{"formula": "Cu5ScY4 (110)", "sg": "No. 123", "case": "7.2-Å-thick slab", "xc": "HSE06", "calculated band gap [eV]": 0.00}
{"formula": "La4Pt4Sr", "case": "(100) thin film, around 10 Å in thickness, indices relative to the ordered structure's axes", "xc": "HISS", "calculated band gap [eV]": 0.00}
{"formula": "Au9Sn (100)", "sg": "No. 12", "case": "14.0-Å-thick slab", "xc": "HSE06", "calculated band gap [eV]": 0.00}
{"formula": "MgRu2Sc3 (110)", "sg": "No. 123", "case": "4.5-Å-thick slab", "xc": "HSE06", "calculated band gap [eV]": 0.00}
{"formula": "Ca2GeMg2Si", "sg": "No. 74", "xc": "evGW0@r2SCAN", "remark": "doubtful", "calculated band gap [eV]": 0.65}
{"formula": "Sc6Sb5Te", "sg": "C2/m", "case": "(010) surface, 18.5 Å film", "xc": "r2SCAN", "calculated band gap [eV]": 0.00}
{"formula": "CuSn2 (111)", "sg": "No. 225", "case": "7.4-Å-thick slab", "xc": "HSE06", "calculated band gap [eV]": 0.00}
{"formula": "Be3Cd2Se3Te3Zn", "sg": "No. 157", "xc": "WC", "calculated band gap [eV]": 1.26}
{"formula": "Mg3AuZn2", "sg": "P4/mmm", "xc": "PBEsol", "calculated band gap [eV]": 0.00}
{"formula": "Li2S3Te", "sg": "No. 14", "measured": "optical gap 1.95 eV (at an unstated temperature, from the optical absorption spectrum)", "xc": "HSE06", "calculated band gap [eV]": 1.21}
{"formula": "LiNaRb2Te2", "sg": "No. 115", "xc": "r2SCAN", "calculated band gap [eV]": 2.72}
{"formula": "Al3CuGe2Mg3", "sg": "No. 189", "xc": "r2SCAN-L", "calculated band gap [eV]": 0.00}
{"formula": "AgGaTe2 (010)", "sg": "No. 14", "case": "12.2-Å-thick slab", "measured": "bulk AgGaTe2 (chalcopyrite, I-42d): band gap 1.35 eV", "xc": "PBEsol", "calculated band gap [eV]": 1.12}
{"formula": "MgSbSe3", "sg": "R-3", "xc": "r2SCAN+D3(BJ)", "calculated band gap [eV]": 1.25}
{"formula": "AuGaTe2", "sg": "No. 72", "case": "2D sheet, layer number N = 1", "xc": "r2SCAN+D3(BJ)", "calculated band gap [eV]": 1.38}
{"formula": "WIr2Ga", "sg": "P4/mmm", "case": "(110) surface, 6.0 Å film", "xc": "PBEsol", "calculated band gap [eV]": 0.00}
{"formula": "O6SrTa2 (010)", "sg": "No. 12", "case": "7.7-Å-thick slab", "measured": "bulk O6SrTa2 (Pnma): band gap 4.4 eV (powder, diffuse-reflection absorption spectroscopy)", "xc": "HSE06", "calculated band gap [eV]": 5.33}
{"formula": "CuPd2Ta (110)", "sg": "No. 123", "case": "4.0-Å-thick slab", "xc": "HSE06", "calculated band gap [eV]": 0.00}
{"formula": "AsBa2", "sg": "No. 225", "xc": "PBEsol", "calculated band gap [eV]": 0.00}
{"formula": "Au3Ba4", "sg": "No. 12", "xc": "HISS", "calculated band gap [eV]": 0.00}
{"formula": "SrPdIn4", "sg": "P21/m", "xc": "HSE06", "calculated band gap [eV]": 0.00}
{"formula": "Sc2CdS4", "sg": "Fd-3m", "measured": "band gap 2.3 eV (spinel)", "xc": "LDA", "calculated band gap [eV]": 0.66}
{"formula": "Hg2SeTe", "sg": "I-42d", "case": "(110) surface, 9.0 Å film", "xc": "HSE06", "calculated band gap [eV]": 1.32}
{"formula": "AuLaO", "sg": "No. 129", "xc": "HSE12s", "calculated band gap [eV]": 0.29}
{"formula": "B12Yb (001)", "sg": "No. 225", "case": "7.5-Å-thick slab", "measured": "bulk B12Yb (cubic UB12-type, Fm-3m): band gap 0.01 eV (high-resolution photoemission spectroscopy)", "xc": "HSE06", "remark": "4f levels left out", "calculated band gap [eV]": 0.00}
{"formula": "BrOSc", "sg": "No. 59", "case": "2D sheet, layer number N = 1", "xc": "r2SCAN+D3(BJ)", "calculated band gap [eV]": 3.75}
{"formula": "Mg2MnCl6", "sg": "C2/m", "case": "sheet, 1 layer", "xc": "HSE06", "calculated band gap [eV]": 4.98}
{"formula": "MgZnSe2", "sg": "Pmc21", "xc": "HSE06", "calculated band gap [eV]": 2.92}
{"formula": "PtTe", "sg": "No. 131", "measured": "PtTe (R-3m): band gap 0 eV (a metal, no gap)", "xc": "PBEsol", "calculated band gap [eV]": 0.00}
{"formula": "O6PbRa2Te (110)", "sg": "No. 225", "case": "12.3-Å-thick slab", "xc": "r2SCAN+rVV10", "calculated band gap [eV]": 2.21}
{"formula": "CGeSi7Sn", "sg": "No. 8", "xc": "r2SCAN+SOC", "calculated band gap [eV]": 0.00}
{"formula": "Fe2NiW", "sg": "No. 123", "xc": "r2SCAN", "calculated band gap [eV]": 0.00}